## S₅TeW₃ (space group Pnma)
r2SCAN results
calculated band gap: 1.19 eV

## Br₂Ca (space group Pa3̄)
HSE06 results
calculated band gap: 5.60 eV

## AlGaMgO₄ (space group Imma)
HSE06 results
calculated band gap: 5.47 eV

## AlKOS (space group Cmce)
HSE06 results
calculated band gap: 4.49 eV

## LuBiO4 (space group P4/nbm)
HSE06 results
calculated band gap: 2.13 eV

## Al4Ge3O12 (space group I222)
r2SCAN results
calculated band gap: 4.06 eV

## Ba35BeO36 (space group P3m1)
r2SCAN0 results
calculated band gap: 4.93 eV

## As₂O₇Si (space group P2₁)
DD-r2SCANH with spin-orbit coupling results
calculated band gap: 7.43 eV

## O₃PdSe (space group P2₁/m)
HSE06+D3 results
calculated band gap: 3.08 eV
measured: O3PdSe (P21/m): optical gap 2.71 eV (nanostructure, 2 layers, UV-vis absorption)

## BaMn₂P₂ (space group I4/mmm)
HSE06 results
calculated band gap: 1.03 eV

## AgCsTe (space group Cmcm)
HSE06 results
calculated band gap: 2.49 eV

## BeAl4B2O10 (space group P-1)
HSE06 results
calculated band gap: 7.99 eV

## Nb2MoO6(SO4)2 (space group P-1)
r2SCAN+rVV10 results
calculated band gap: 2.35 eV

## Cs₂LuS₈Si₂Y (space group P1)
HSE06 results
calculated band gap: 3.98 eV

## Co₂Hf₂Na₅O₂₄TlV₆ (space group C2)
r2SCAN results
calculated band gap: 1.48 eV

## GeP₂S₆ (space group R3)
r2SCAN+rVV10 results
calculated band gap: 1.17 eV